DFT results

HSE06+D3(BJ) run on C14H16Ag2N6O8 (P-1, no. 2), pressurized to 2 GPa finished: volume per atom = 9.1 Å³/atom [measured: C14H16Ag2N6O8 (P-1) at ambient pressure: volume = 9.93 Å³/atom (173 K, diffraction)]